Computed values

formula, space group, method, cell volume per atom [Å3/atom], measured
AgBr3, R-3m, BEEF-vdW, 33.9, -
TiCu₂S₃, C2/m, PET-OMAD-S (machine-learned potential), 16.4, -
lithium gallium oxide, I4̄2d, SevenNet-0 (machine-learned potential), 11.2, LiGaO2 (Pna21): volume 10.75 Å³/atom (diffraction)
Ca2IrZnC, P4/mmm, GGA-PBEsol, 19.3, -
Ga₃In₂Ge, Pm, GGA-PBEsol, 20.5, -
Al₂CuIr, Cmme, PET-MAD-S 1.6 (machine-learned potential), 13.3, -
SnInAgTe₃Se, P1, r²SCAN, 33.6, -
rhombohedral aluminum trifluoride, -, DFT-LDA, 10.0, volume 10.92 Å³/atom (diffraction)